Calculated properties

With r2SCAN+rVV10, we obtain for orthorhombic ordered Mo0.75W0.25Te2 in Imm2 a lattice parameter a of 3.547 Å, a unit cell dimension b of 28.42 Å, a lattice constant c of 6.143 Å, a crystallographic density D_x of 8.007 g/cc, an average distance from each atom to its closest neighbor of 2.724 Å and a smallest first-neighbour distance of tellurium of 2.723 Å. With DFT-PBE, we obtain for hexagonal Zr9WMn3Ni in P63/mmc a lattice parameter a of 8.686 Å and a lattice constant c of 8.125 Å. With DFT (r2SCAN), we obtain for Nb2W3C2N3 in P-6m2 (-1% biaxial strain in the (0001) plane) a lattice parameter a of 2.903 Å, a lattice constant c of 14.38 Å, a crystallographic density D_x of 12.72 g/cc, an average distance from each atom to its closest neighbor of 2.174 Å, a smallest first-neighbour distance of nitrogen of 2.172 Å and a longest center-to-vertex distance in the N coordination polyhedron of 2.231 Å. With DFT-PBEsol, we obtain for a sheet of ScSbSe2Te a lattice parameter a of 3.994 Å, an average distance from each atom to its closest neighbor of 2.784 Å and a thickness d from the bottommost to the topmost atom of 6.615 Å. Calculations on ZrTi7N4 in Cm (+2% biaxial strain in the (001) plane) with DFT-PBEsol yield a lattice parameter a of 10.14 Å, a unit cell dimension b of 6.206 Å, a lattice constant c of 4.878 Å, a crystallographic density D_x of 5.220 g/cc, an average distance from each atom to its closest neighbor of 2.080 Å and a smallest first-neighbour distance of zirconium of 2.182 Å. Calculations on AgTaN2 in R-3m with DFT-PBEsol yield a lattice parameter a of 3.121 Å, a lattice constant c of 17.55 Å, a crystallographic density D_x of 10.66 g/cc and an average distance from each atom to its closest neighbor of 2.217 Å. In experiments on it, a = 3.141, c = 18.81 Å (powder). With DFT (r2SCAN), we obtain for Y4MgZnS8 in F-43m (-0.75% uniaxial strain along [111]) a lattice parameter a of 11.04 Å, a crystallographic density D_x of 3.464 g/cc, an average distance from each atom to its closest neighbor of 2.518 Å, a smallest first-neighbour distance of magnesium of 2.465 Å, a longest center-to-vertex distance in the Mg coordination polyhedron of 2.472 Å and a mean lateral strain ε_lat of 0.218 %. Calculations on W2Mo2S7Se in Pm with PBE+D3(BJ) yield a lattice parameter a of 5.490 Å, a unit cell dimension b of 3.170 Å, a lattice constant c of 12.27 Å, a crystallographic density D_x of 6.789 g/cc, an average distance from each atom to its closest neighbor of 2.412 Å and a cell angle beta (conventional cell) of 98.54 deg. Calculations on BiSbS3 in R3m (-3% uniaxial strain along [1-100]) with PBE+D3(BJ) yield a lattice parameter a of 3.866 Å, a lattice constant c of 27.53 Å, a crystallographic density D_x of 5.856 g/cc, an average distance from each atom to its closest neighbor of 2.711 Å, a smallest first-neighbour distance of sulfur of 2.637 Å and a longest center-to-vertex distance in the S coordination polyhedron of 2.947 Å. With DFT-PBEsol, we obtain for TiCrC2 in R-3m (-2.4% uniaxial strain along [0001]) a lattice parameter a of 2.947 Å, a lattice constant c of 14.08 Å, a crystallographic density D_x of 5.827 g/cc, an average distance from each atom to its closest neighbor of 2.050 Å, a smallest first-neighbour distance of titanium of 2.104 Å and a longest center-to-vertex distance in the Ti coordination polyhedron of 2.104 Å. With DFT-PBE, we obtain for rhombohedral ordered LiTa0.5Nb0.5O3 in R-3 (-1.5% strain applied along the [11-20] axis) a lattice parameter a of 5.198 Å, a lattice constant c of 13.92 Å, a crystallographic density D_x of 5.920 g/cc, an average distance from each atom to its closest neighbor of 1.986 Å, a smallest first-neighbour distance of niobium of 1.986 Å and a longest center-to-vertex distance in the Nb coordination polyhedron of 1.998 Å. With DFT-PBEsol, we obtain for hexagonal molybdenum mononitride in P63/mmc ((0001) in-plane biaxial strain of +1%) a lattice parameter a of 2.858 Å, a lattice constant c of 11.24 Å, a crystallographic density D_x of 9.190 g/cc, an average distance from each atom to its closest neighbor of 2.153 Å, a smallest first-neighbour distance of molybdenum of 2.138 Å and a longest center-to-vertex distance in the Mo coordination polyhedron of 2.196 Å. In the lab, unstrained MoN (hexagonal) shows a density of 9.18 g/cm³ (theoretical (full) density).